Calculated properties

PET-OMat-S (machine-learned potential) gives Zn₁₇La₂ (space group R3̄m) (uniaxially strained by +2.25% along [11̄00], zero transverse strain) an energy relative to the unstrained cell of 3.236 meV/atom and a uniaxial stress, positive in tension of 2.619 GPa.
PBEsol predicts that Ni₂WTi (space group P4/mmm) has a volume of 12.9 Å³ per atom.
MACE-MPA-0 (machine-learned potential) predicts that MnEuO₂ (space group R3̄m) (under biaxial strain of +2% in the (0001) plane) (remark: not the ground state) has an energy relative to the unstrained cell of 6.307 meV/atom and a mean in-plane stress, positive in tension of 3.530 GPa.
PBEsol predicts that Cu₄Zr₃Si₂ (space group P6̄2m) has a volume of 15.1 Å³ per atom. Experimentally, it has a volume of 15.55 Å³/atom (diffraction).
LDA gives Ni₆SbSe₂ (space group I4mm) (keeping the Ni₆SbTe₂ lattice) (remark: doubtful) a mean distance from the Se site to its first shell of neighbours of 2.458 Å.
SevenNet-0 (machine-learned potential) gives YSi₂TaO₈ (space group I4̄m2) an elastic constant C44 of 74.52 GPa, a Poisson's ratio (Hill average) of 0.316, a longitudinal speed of sound in a polycrystal of 7.475 km/s, a transverse speed of sound in a polycrystal of 3.880 km/s and an elastic Debye temperature of 575.4 K.
PBE predicts that ZnMg₂O₃ (space group P6̄m2) (+1.2% uniaxial strain parallel to [11̄00]) (remark: without LO-TO splitting) has a highest zone-center phonon frequency of 573 cm⁻¹.
PBE predicts that HfZrSr₂O₆ (space group Fm3̄m) has a theoretical smallest direct gap of 3.513 eV.